Calculations on NaYS4 in P4/nbm with HSE06 hybrid DFT yield a theoretical minimum direct energy gap of 2.65 eV.

With HSE06+D3, we obtain for HfCdBr6 in R-3, No. 148 a theoretical minimum direct energy gap of 3.45 eV and a mass density of 5.64 g/cm³.

Calculations on CdCaNa2Sb2 in Pmc21, No. 26 with HSE06 hybrid DFT yield a theoretical minimum direct energy gap of 0.98 eV.

Calculations on Zn3Rb2O4 in C2/c, No. 15 with HSE06 hybrid DFT yield a theoretical minimum direct energy gap of 3.08 eV, a mass density of 5.07 g/cm³ and an energy relative to the most stable decomposition products of -27 meV/atom.

Calculations on NO2 in Im-3, No. 204 with HSE06 hybrid DFT yield a theoretical minimum direct energy gap of 4.62 eV.

Calculations on Sc3RbO5 in P-6m2, No. 187 with HSE06 hybrid DFT yield a theoretical minimum direct energy gap of 5.11 eV and a mass density of 4.12 g/cm³.

With r2SCAN+rVV10, we obtain for VCsH3 in P63/mmc, No. 194 a theoretical minimum direct energy gap of 2.38 eV.

With HSE06 hybrid DFT, we obtain for Cd3Bi6Te2Cl8 in C2/m, No. 12 a theoretical minimum direct energy gap of 1.49 eV.

Calculations on NaLaW2O8 in I4/m with HSE06 hybrid DFT yield a theoretical minimum direct energy gap of 4.82 eV. Experiment gives NaLaW2O8 (I41/a) an optical gap of 4.07 eV (powder, UV absorption spectroscopy).

Calculations on InAl3P4 in P63mc with HSE06 hybrid DFT yield a theoretical minimum direct energy gap of 2.32 eV and a mass density of 3.06 g/cm³.

With HSE06 hybrid DFT, we obtain for inverse perovskite Sr3GeO in Pnma, No. 62 a theoretical minimum direct energy gap of 0.78 eV.

Calculations on In2CdSe4 in P-42m, No. 111 with HSEsol yield a theoretical minimum direct energy gap of 1.76 eV, a mass density of 5.54 g/cm³ and an energy relative to the most stable decomposition products of -22 meV/atom. Experiment gives In2CdSe4 (P-42m) a smallest direct gap of 1.73 eV (α, absorption edge) and a density of 5.54 g/cm³ (tetragonal pseudocubic).

With HSE06 hybrid DFT, we obtain for tetragonal LuLiF4 a theoretical minimum direct energy gap of 10.21 eV. Experimentally, it has a band gap of 10.4 eV (scheelite, single crystal).

Calculations on MnCoLaRaO6 in P-1, No. 2 with r2SCAN+U yield a theoretical minimum direct energy gap of 1.37 eV.

With HSE06 hybrid DFT, we obtain for MgGa2O4 in R3m a theoretical minimum direct energy gap of 4.36 eV.

With HSE06 hybrid DFT, we obtain for SrLiAs in P-6m2, No. 187 a theoretical minimum direct energy gap of 1.50 eV.

Calculations on Ba2Tl2Se3 in R-3m, No. 166 with HSE06 hybrid DFT yield a theoretical minimum direct energy gap of 2.47 eV.

Calculations on Co3Sr4O9 in Imm2, No. 44 with r2SCAN+U yield a theoretical minimum direct energy gap of 1.05 eV.

Calculations on Pb3Tl4Se3S2 in R-3m, No. 166 with HSE06 hybrid DFT yield a theoretical minimum direct energy gap of 0.66 eV.

Calculations on kaolinite Al2Si2O9H4 with r2SCAN+D4 yield a theoretical minimum direct energy gap of 5.95 eV.

With r2SCAN meta-GGA, we obtain for U4CaO13 in P-1, No. 2 a theoretical minimum direct energy gap of 2.00 eV.

Calculations on AuTlF2 in I4/mcm, No. 140 with HSE06 hybrid DFT yield a theoretical minimum direct energy gap of 2.08 eV, a mass density of 8.61 g/cm³ and an energy relative to the most stable decomposition products of 257 meV/atom.

Calculations on Li2SrSnS4 in I-42m with HSE06 hybrid DFT yield a theoretical minimum direct energy gap of 3.66 eV. In experiments on it, the optical gap is 3.1 eV (at an unstated temperature, from the absorption edge).

Calculations on Li3As in P6/mmm with DFT (PBE) yield a theoretical minimum direct energy gap of 1.21 eV.